DFT results

Compound; Symmetry; Case; lab value; Functional; Remark; net spin moment [μ_B/atom]
L12 CoPt3; -; [001] axis strained uniaxially by +0.5%; unstrained Co0.25Pt0.75 (Pm-3m): saturation moment per atom 0.7 μB; WC; -; 0.69
Nb3WCo8Al4; Pm-3m, No. 221; -; -; r2SCAN meta-GGA; -; 0.56
MnBiO3; Pm-3m, No. 221; -; MnBiO3 (perovskite): saturation moment per atom 0.72 μB; DFT (PBEsol); -; 0.74
YFeIn5; P4/mmm; -; -; AM05; -; 0.00
MnFe2Al4; R-3m, No. 166; -; -; DFT-LDA; -; 0.68
Cr3PtAu4; P2/m, No. 10; [100] axis strained uniaxially by +1.2%; -; HSE06 hybrid DFT; -; 0.00
MnAgCuAl; F-43m, No. 216; (001) in-plane biaxial strain of +2%; -; r2SCAN meta-GGA; -; 0.99
Fe3PtO; Pm-3m, No. 221; 120-degree spin ordering; -; DFT-LDA; -; 0.00
MnTe2; Cmce, No. 64; (001) in-plane biaxial strain of -1.6%; -; r2SCAN+rVV10; -; 1.05
Co4Ni3Pt; P2/m, No. 10; -; -; DFT (PBEsol); -; 1.12
C14H12CoN2O10; P-1, No. 2; -; -; rVV10; -; 0.08
Ba2MnAl2O6; R-3m; -; -; OFR2; -; 0.45
thortveitite-type Mn2As2O7; -; ferromagnetic; -; r2SCAN meta-GGA; -; 0.91
RaCr2Bi2; I4/mmm, No. 139; (110) in-plane biaxial strain of +1%; -; HSE06 hybrid DFT; -; 0.00
Co2IrPd; P21/m, No. 11; -; -; optB88-vdW; -; 0.97
Sr2RuAlO6; Fm-3m; +2% biaxial strain in the (001) plane; -; PBEsol+SOC; not the ground state; 0.26
YbMnSb2; P4/nmm, No. 129; collinear uudd ordering; -; DFT (PBEsol); 4f moments left out; 0.00
EuIr2Sb2; I4/mmm, No. 139; at the lattice parameters of EuNi2Sb2; -; PBEsol+SOC; -; 1.39
GdYIn2Al4; P4/mmm, No. 123; -; -; LDA+U; -; 0.89
C14H24N2NiO15P4; C2/c, No. 15; (001) in-plane biaxial strain of -1%; -; DFT-LDA; -; 0.03
B20 MnSi; P213, No. 198; +1% biaxial strain parallel to (110), zero out-of-plane strain; MnSi (P213): net moment 0.2 μB/atom (at 5 K, from the saturated magnetisation, on a single crystal); r2SCAN meta-GGA; -; 1.00
WNi7; Fm-3m; -; -; DFT (PBEsol); -; 0.14
FeGe2F6; P-1, No. 2; -; -; rev-vdW-DF2; -; 0.44
NiRh3Co4; P4mm, No. 99; [110] axis strained uniaxially by -2.25%; -; GAM; -; 1.29
La2NiSnO6; P4/mmm, No. 123; at p = 3 GPa; -; r2SCAN meta-GGA; -; 0.20
Fe2AlB2 MAB phase; -; [100] axis strained uniaxially by +1.2%; unstrained Fe2AlB2 (Cmmm): saturation moment per atom 0.48 μB (2 K, saturation magnetisation); r2SCAN meta-GGA; -; 0.60
L12 Ni3Al; -; -; saturation moment per atom 0.0575 μB (L12); DFT-LDA; -; 0.12
Co2Ni3; C2/m, No. 12; -; -; r2SCAN meta-GGA; -; 1.16
FeRuZn6; Cmcm; +1.5% shear strain between [010] and [001]; -; HSE06 hybrid DFT; -; 0.00
Cs2UCl6; P-3m1, No. 164; -; -; r2SCAN+SOC; -; 0.21
Cs2CuSnTeSe3; Cm; -; -; DFT (PBEsol); -; 0.10
CuNi2In; I-4m2, No. 119; at the lattice parameters of PtNi2In; -; r2SCAN meta-GGA; -; 0.00